DFT results

At the r2SCAN+rVV10 level, RbCuThTe3 (Cmcm) shows an electron density-of-states effective mass of 0.88 m_e, a valence-band DOS effective mass of 1.19 m_e, a minimum energy separation to the next conduction band for states near the CBM of 0.16 eV, an electron effective mass in the lightest direction of 0.43 m_e, a m*e along the heaviest axis of 1.50 m_e and a splitting between the spin-up and spin-down conduction band minima of 0.00 eV.

According to Boltzmann equation in r2SCAN, NdMn4Si2 (P42/mnm) (temperature: 300) (remark: without scattering by electrons or spins; metallic, and in good metals electrons carry most of the heat; the lattice part leaves out scattering by electrons, so may be too high) has a direction-averaged lattice contribution to the thermal conductivity at 300 K from Boltzmann transport theory at the r2SCAN level of 8.06 W/m-K, a r2SCAN BTE phonon thermal conductivity κph in the direction of poorest heat conduction at 300 K of 7.06 W/m-K and a κL anisotropy (max/min) at 300 K from the r²SCAN phonon BTE of 1.42.

At the DFT-r2SCAN level, ZnAlON (Pmn21) shows an electronic contribution to the dielectric constant from r2SCAN of 4.09.

At the r2SCAN, with the LDA for the positron level, TaVW (Imma) shows a bulk positron lifetime of 113 ps.

At the DFT-r2SCAN level, the (42-1) face of Mn5Ga6 (C2/m) shows a surface energy of 1.22 J/m2.

According to r2SCAN+U, a neutral Mn vacancy in ZnMnF6 (R-3) has a ΔM_tot per vacancy of -5 Bohr magnetons.

At the DFT-r2SCAN level, Hf2Fe3Ir (P63/mmc) shows a formation energy per atom of -0.44 eV per atom.

According to r2SCAN+rVV10, Sc2Fe3Ru (P63/mmc) has a net magnetization of 1.04 μ_B/atom.

At the r2SCAN+rVV10 level, Ba2O (R-3m) shows an average volume per atom of 32.4 Å3/atom.

At the r2SCAN+U+rVV10 level, trirutile-type nickel tantalate shows a calculated minimum direct energy gap of 3.49 eV and a calculated band gap including spin-orbit coupling of 3.39 eV.

According to the RPA on formation and cohesion (on r2SCAN's orbitals), B20 AuBe has a compound formation energy from RPA total energies of -0.11 eV per atom and a RPA cohesive energy of 3.35 eV per atom.

According to r2SCAN+rVV10, the (111) surface of BaCu2S2 (Pnma) has a surface energy of 0.80 J/m2.

According to r2SCAN+rVV10, the (101) face of Sc6Te2Se (Pnma) has a surface energy of 1.19 J/m2.

According to DFT-r2SCAN, ordered V3As0.2P12.8 (C2) has a formation energy per atom of -0.39 eV per atom.

According to DFT-r2SCAN, the (310) face of Pd16B3 (C2/c) has a vacuum work function of 4.72 eV.

According to G0W0 from r2SCAN (with r2SCAN's spin-orbit coupling added), Cs3SbI (C2/m) has a calculated minimum direct band gap (G0W0+SOC) of 1.57 eV and a calculated minimum direct gap minus fundamental gap from G0W0 with spin-orbit coupling of 0.19 eV.

According to DFT-r2SCAN, Hf3Ge (Pm-3m) has a net magnetization of 0.00 μ_B/atom.

At the DFT-PBEsol level, TaNiAs (Pnma) shows a compression modulus of 217 GPa.

According to DFT-r2SCAN, a dilute Be impurity in ZrTa3C4 (I4/mmm) has an enthalpy of solution of Be substituting for C of 1.62 eV, a C-site substitutional solution enthalpy of Be at solute saturation of 1.88 eV and a volume change per Be atom substituting for C of 4.0 Å³.

According to DFT-r2SCAN, the (111) face of trinickel boride (Pnma) (spin polarisation off) has a surface energy of 2.58 J/m2.

At the DFT-r2SCAN level, the (331) face of Heusler CuAuZn2 (Fm-3m) shows a vacuum work function of 4.55 eV.

According to DFT-r2SCAN, the (001) face of TiPt12In3 (P4/mmm) has a surface energy of 1.63 J/m2.

As measured, CoRh2O4 (Fd-3m) has an ordered moment of 3.11 μB (for Co, at 4 K, by neutron diffraction, on a powder). According to DFT-HSE06, spinel cobalt rhodite has a largest site-resolved magnetic moment of 2.52 Bohr magnetons, a saturation magnetization of 0.00 T and an E(lowest non-FM order) − E(FM) of -4 meV per magnetic atom.

At the DFT-r2SCAN level, LaPd2As (Pnma) shows an average volume per atom of 20.2 Å3/atom.